Formula	Space group	Method	Remark	Formation energy from the elements [eV atom⁻¹]	experiment
Zr5Pb3	P63/mcm	rVV10	-	-0.18	formation enthalpy -404 kJ/mol (give or take 0.032, by direct synthesis calorimetry)
zinc-blende gallium antimonide	F-43m, #216	AM05	-	-0.14	formation enthalpy -44 kJ/mol (zincblende, 298 K)
tungsten oxytetrafluoride	P-1, #2	HSEsol	it relaxed far from the starting structure	-2.63	WOF4 (C2/m): formation enthalpy -2.4087 eV/atom (298.15 K)
Cu2Mg	Fd-3m, #227	revPBE	-	-0.14	formation enthalpy -35 kJ/mol, or -0.121 eV/atom (C15)
beta-sodium ferrite	-	r²SCAN	-	-1.81	formation enthalpy -698.3 kJ/mol (orthorhombic, 298 K)
CsSc(SeO3)2	Pnma	vdW-DF-cx	-	-1.83	-
vacancy-ordered double perovskite cesium tellurium iodide	-	revPBE+D3	-	-0.83	-
Re2C	P63/mmc, #194	optB86b-vdW	-	-0.10	-
bismuth thiophosphate	Ibca, #73	rVV10	-	-0.33	-
LiCrGe2O6	P21/c	MS2	-	-1.99	-
rubidium tetrachloroaurate	C2/c, #15	B3LYP	-	-1.05	formation enthalpy -614 kJ/mol (isoperibol solution calorimetry)
hexagonal pentatitanium trisilicide	-	DFT-LDA	-	-0.82	formation enthalpy -138.4 kcal/mol (298 K)